Calculations on SnSi7 [No. 6] (+1.5% isotropic strain within the (100) plane) with DFT-PBE yield an energy relative to the unstrained cell of 5.791 meV/atom and a mean in-plane stress, positive in tension of 2.728 GPa.
Experimentally, VNdO3 (Pm-3m) at ambient pressure has a = 3.89 Å (diffraction). Experimentally, VNdO3 (perovskite, Pnma) at ambient pressure has a density of 6.868 g/cm³ (from unit-cell volume). Calculations on VNdO3 [No. 221] (external pressure of 4.5 GPa) with DFT-PBEsol yield a lattice constant a of 3.778 Å, a density of 7.489 g/cm³, a mean distance to the nearest neighbour of 2.045 Å, a shortest distance from Nd to its first shell of neighbours of 2.671 Å, a longest distance from Nd to its first shell of neighbours of 2.671 Å and a change in volume of -2.020 %.
Calculations on Zn2STe [No. 160] (-0.8% isotropic strain within the (0001) plane) with DFT-PBEsol yield a volume of 23.2 Å³ per atom.
Calculations on 2H-WTe2 [P63/mmc] with rVV10 (remark: doubtful) yield a hole mass (harmonic mean over directions) of 0.491 m_e.
With DFT-r2SCAN, we obtain for NbMn2TiO8 [No. 65] (remark: not the ground state; doubtful: differences from other cells or methods may come from unequal k-meshes, smearings or other settings) a largest spin moment on one atom of 2.872 μB.
In the lab, unstrained C (diamond, Fd-3m) shows a smallest direct gap of 7.35 eV. Calculations on hexagonal diamond (carbon) (under biaxial strain of +1.6% in the (0001) plane, other dimensions fixed) with DFT-PBE yield a calculated smallest direct gap of 4.717 eV.
Experiment gives Li3TaO4 (alloy, Fm-3m) a band gap of 4.65 eV. Calculations on Li3TaO4 [Pmn21] with DFT-PBE yield a calculated band gap of 5.42 eV.
With DFT-PBE, we obtain for PbHfO3 (lead hafnate) [No. 87] a hole mass (harmonic mean over directions) of 1.240 m_e.
With rVV10, we obtain for Pb2SSe [No. 129] ([100]–[001] shear strain: +1.5%) an energy relative to the unstrained cell of 0.365 meV/atom and a shear stress of 0.266 GPa.
With DFT-PBEsol, we obtain for GeSiO4 [No. 187] a calculated smallest direct gap of 3.930 eV.
Calculations on AgAuS [Cmcm] with DFT-HSE06 yield a calculated smallest direct gap of 0.831 eV.
Calculations on MoWSe2Te2 [No. 44] (+3% strain applied along the [001] axis) with PBE+D3(BJ) yield a calculated smallest direct gap of 0.902 eV.
With BLYP, we obtain for VZrHfN3 [No. 156] (remark: doubtful: it includes the strain energy of another functional's geometry) a formation energy of -1.59 eV per atom.
Calculations on a sheet of WSSe (-1% biaxial strain in its plane) with DFT-PBE (remark: doubtful) yield an electron affinity of 3.99 eV.
With PBE+D3(BJ), we obtain for WVS3Se [No. 156] (cell parameters taken from TaWS3Se) a mean distance to the nearest neighbour of 2.415 Å and a mean distance from the V site to its 6 nearest neighbours of 2.425 Å.
As measured, Cd2AgAu (Fm-3m) has a volume of 18.35 Å³/atom (diffraction). Calculations on Cd2AgAu [No. 225] with r2SCAN+D3(BJ) yield a volume of 18.3 Å³ per atom.
Experimentally, unstrained GeS2 (amorphous) has an optical gap of 3.2 eV (298 K, approximate). With HSE06@PBE, we obtain for GeS2 (germanium disulfide) [No. 137] (-1.5% isotropic strain within the (001) plane) a calculated band gap of 2.29 eV.
Calculations on Ge5SiC2 [No. 160] with GFN1-xTB (tight binding) yield a volume of 18.2 Å³ per atom.
Calculations on CuScO2 (copper scandium oxide) [No. 166] (cell parameters taken from CuInO2) with PET-OMat-S (machine-learned potential) (remark: without LO-TO splitting) yield a highest zone-center phonon frequency of 605 cm⁻¹.
Calculations on Co2GeSi [No. 123] (external pressure of 8 GPa) with LDA (VWN) yield a density of states within about 0.2 eV of the Fermi level of 0.759 states/eV per atom, a mean Fermi velocity of 2.777 10⁵ m/s, a spin polarisation near the Fermi level of 2.05 % and a largest spin moment on one atom of 0.275 μB.
With DFT-PBEsol, we obtain for AlGaN2 [No. 156] (-1.5% strain applied along the [1-100] axis) (remark: without LO-TO splitting) a highest zone-center phonon frequency of 704 cm⁻¹.
Calculations on VGaCGe [No. 156] (external pressure of 4.5 GPa) with DFT-PBEsol (remark: doubtful) yield a net magnetic moment of 0.04 μB per atom.
Calculations on TiCuO2 [No. 166] with PW91 yield a density of states within about 0.2 eV of the Fermi level of 0.570 states/eV per atom and a mean Fermi velocity of 2.971 10⁵ m/s.
With DFT-PBEsol, we obtain for ZrTiPb2O6 [No. 123] a formation energy of -2.42 eV per atom.